Simulation summary

In experiments on Ta5N6 (P63/mcm), the volume is 10.92 Å³/atom (diffraction). According to PET-MAD-S 1.6 (machine-learned potential), Ta5N6 (P63/mcm) has a volume of 11.1 Å³/atom.